Simulation summary

formula, symmetry, system, functional, remark, result, measured
hexagonal ordered W0.5Mo0.5Se2, "P-6m2, #187", (0001) plane strained biaxially by -1%, SevenNet-l3i5+D3(BJ) (machine-learned potential), -, volume per atom 20 A^3/atom, -
orthorhombic MnHg2Ga2, "Fmmm, #69", (001) plane strained biaxially by -2.4%, MACE-MPA-0 (machine-learned potential), not the ground state, volume per atom 21 A^3/atom, -
orthorhombic Si3GeSn2, "Imm2, #44", +3% [010] uniaxial strain, GFN1-xTB (tight binding), -, E_strain 5.007 meV atom⁻¹; uniaxial stress (tension positive) 1.996 GPa, -
Bi2SeTe2, -, 2D sheet, r²SCAN, -, CBM depth below vacuum 4.6 eV, -
trigonal Ti2NbMoN4, "P3m1, #156", -, SevenNet-l3i5 (machine-learned potential), -, volume per atom 11 A^3/atom, -
tetragonal Pb2BiTaO6, "P4/mmm, #123", -, GGA-PBE, -, lowest optical phonon frequency at Γ (imaginary shown as negative) -251.5 cm-1, -
InAlO3, C2/m, at 2 GPa, HSE06@PBE, -, theoretical band gap 4.1 eV, -
PbGe3, Cmcm, -, GGA-PBE, -, crystal density 6.205 g/cm3; mean NN distance 2.559 Å; a 8.615 Å; unit cell dimension b 12.30 Å; unit-cell edge length c 4.294 Å; average Pb-site bond length (4 nearest neighbors) 2.761 Å, -
trigonal HgSiNP, "P3m1, #156", "[11-20] axis strained by +1.5%, remaining dimensions unchanged", GGA-PBE, -, mean NN distance 2.007 Å; minimum first-shell coordination distance d_min of N 1.679 Å; longest N bond length in the first coordination shell 1.679 Å, -
wurtzite AlN, P63mc, +0.8% biaxial strain in the (10-10) plane, PBE+D3(BJ), -, volume per atom 11 A^3/atom, unstrained AlN (P63mc): volume 10.43 Å³/atom (diffraction)
orthorhombic SnAsGe2, "Pmm2, #25", at 4 gigapascals, LDA, -, volume per atom 19 A^3/atom, -
tetragonal Sn5S2SeTe2, "I4mm, #107", -, GGA-PBE, -, crystal density 5.555 g/cm3; mean NN distance 2.849 Å; a 4.338 Å; unit-cell edge length c 31.52 Å; d_avg (Sn site to first-shell neighbours) 3.059 Å, -